Computed values

With PBEsol+DMFT, we obtain for Fe6AlSnC2 (P4/mmm) (P4/mmm configuration, 67% heteroatomic pairs) a highest long-lived on-site d-electron moment in the paramagnetic (PM) phase of 0.870 Bohr magnetons, a largest equal-time local magnetic moment of any d shell of 1.927 Bohr magnetons and a quasiparticle mass enhancement factor m*/m_b of 2.342.
With DFT (PBEsol), we obtain for MgMnRu2 (R-3m) (+3% (0001) biaxial strain) a cell length a of 4.357 Å, a c-axis lattice parameter of 10.14 Å, a ρ of 8.406 g cm⁻³, a mean NN distance of 2.522 Å, a shortest center-to-vertex distance in the Mg coordination polyhedron of 2.565 Å and a longest center-to-vertex distance in the Mg coordination polyhedron of 2.645 Å.
With EAM (force field), we obtain for Ta3W13 (Amm2) a bulk modulus of 286 GPa.
Calculations on C6H17AsN2O5 (P-1) with r2SCAN+D3(BJ) (remark: doubtful: the cell isn't fully relaxed) yield an E_form of -0.49 eV/atom.
Calculations on In4AgAl3 (P4/mmm) with HSE06 hybrid DFT yield an E_form of 0.12 eV/atom.
With r2SCAN meta-GGA, we obtain for BaSrY2O5 (P-1) (-1.5% (001) biaxial strain) a longest center-to-vertex distance in the Y coordination polyhedron of 2.417 Å and an ε_zz (z normal to the (001) plane) of 1.497 %.
Calculations on SrAg2SnSe4 (I-42m) with PET-OMat-S (machine-learned potential) yield an atomic volume of 27.8 Å³/atom.
Calculations on GaAlPAs (Pmm2) (-1% (001) biaxial strain) with evGW@r2SCAN yield a calculated min. direct gap of 2.359 eV.
With HSE06 hybrid DFT, we obtain for Ca6As3P (Cm) a calculated min. direct gap of 2.045 eV.
Calculations on Au3GaSbBi (P21/m) (on the lattice of Au3InSbBi) with rMS-RPBEl yield an electronic DOS in a window of about ±0.4 eV centered on the Fermi energy of 0.383 states/eV per atom.
With PET-OMat-S (machine-learned potential), we obtain for NaPrRuH6 (P42/mmc) an E_form of -0.48 eV/atom.
Calculations on 2H-AgAlO2 ((11-20)-plane biaxial strain: +2.4%, cell clamped out of plane) with MS0 yield an optical absorption threshold at 10 per micron of 3.045 eV, a reflectivity at 589 nm of 20.01 %, a 589 nm refractive index of 2.619, a 589 nm extinction coefficient of 0.000, a 193 nm refractive index of 0.849 and a 193 nm extinction coefficient of 0.832.
With PET-OMat-S (machine-learned potential), we obtain for CoPtPb8 (C222) an E_form of 0.02 eV/atom.
With BEEF-vdW, we obtain for BaScCoO6 (P312) an E_form of -1.75 eV/atom.
Calculations on Mn5Fe2Co7 (P4/mmm) with HSE06 hybrid DFT (remark: doubtful: the cell isn't fully relaxed) yield a calculated energy gap of 0.00 eV.
With optB88-vdW, we obtain for Zr2Co3Ni (R-3m) (+1.5% (10-10) biaxial strain) an electronic DOS in a window of about ±0.2 eV centered on the Fermi energy of 1.282 states/eV per atom.
Calculations on PtPd3Ni2Si3 (Amm2) with PET-OMat-S (machine-learned potential) yield an atomic volume of 13.4 Å³/atom.
With HSE06 hybrid DFT, we obtain for Sc2MnCuC (P4/mmm) (remark: not the ground state) a calculated energy gap of 0.00 eV.
Calculations on W6Cu7 (R-3m) (uniaxially strained by +3% along [1-100]) with DFT (PBEsol) yield an atomic volume of 13.2 Å³/atom.
Calculations on Na2WF6 (Immm) with DFT (PBEsol) yield a bulk modulus of 61 GPa.
With PET-OMAD-S (machine-learned potential), we obtain for Sc3Ti2N4 (R-3m) an elastic stiffness coefficient c44 of 47.37 GPa, a Hill-averaged Poisson ratio of 0.283, a longitudinal wave velocity of the polycrystalline aggregate of 7.822 km/s, a transverse elastic wave velocity in the polycrystal of 4.300 km/s and a θ_D from elastic constants of 632.2 K.
With HSE06+D3(BJ), we obtain for Ag2IrI6 (R-3) a calculated energy gap of 0.00 eV.
Calculations on ZrCrPt6 (P4/mmm) with SevenNet-l3i5 (machine-learned potential) (remark: without LO-TO splitting) yield a highest Γ-point phonon frequency of 226 cm^-1.
Calculations on cubic GeTe (Fm-3m) (under 4 GPa) with HSE06 hybrid DFT (remark: doubtful: the result may have an error that comes from the set-up or the analysis) yield a calculated energy gap of 0.29 eV. In experiments on GeTe (distorted rock salt, R3m) at ambient pressure, the band gap is 0.6 eV.